Calculated properties

Crystal  Symmetry  Case  Functional  Incompressibility [GPa]  expt.
potassium metatantalate (KTaO3)  Pm-3m, No. 221  at p = 2 GPa  PET-OMAD-S (machine-learned potential)  201  KTaO3 (Pm-3m) at ambient pressure: bulk modulus 230 GPa
half-Heusler LiMgAs  -  -  PET-OMAD-S (machine-learned potential)  51  -
zinc-blende GaSb  F-43m  -  PET-OMAD-S (machine-learned potential)  48  bulk modulus 57 GPa (zincblende)
yttrium dicarbide (YC2)  P6/mmm, No. 191  -  DFT (PBEsol)  212  -
Nb3MoN4  P-6m2, No. 187  -  PET-OMat-S (machine-learned potential)  320  -
Ru2CuAl  Pmm2, No. 25  -  DFT (r2SCAN)  225  -
zincblende zinc telluride  -  -  DFT (PBEsol)  51  bulk modulus 50.9 GPa
Na4Cl3F  Pm-3m  -  DFT (PBEsol)  28  -
defect chalcopyrite mercury gallium sulfide  -  -  PET-OMAD-S (machine-learned potential)  39  bulk modulus 48.4 GPa (powder, high-pressure XRD in methanol-ethanol)
LiCuGa2Te4  I-4, No. 82  -  DFT (PBEsol)  42  -
D022 TiAl3  I4/mmm  -  DFT (r2SCAN)  115  bulk modulus 97 GPa (ultrasonic pulse echo)
Be5Pd  F-43m  -  DFT (PBEsol)  154  -
NaCl-type potassium bromide  -  -  DFT (PBE)  14  bulk modulus 14.8 GPa (NaCl structure, 298 K, adiabatic)
Mg8Sn3Ge  Pm-3m, No. 221  -  DFT (PBEsol)  46  -
TlYS2  R-3m, No. 166  -  DFT (PBEsol)  52  -
face-centered cubic gold  -  -  DFT (r2SCAN)  154  bulk modulus 171.7 GPa (cubic, 298 K, adiabatic)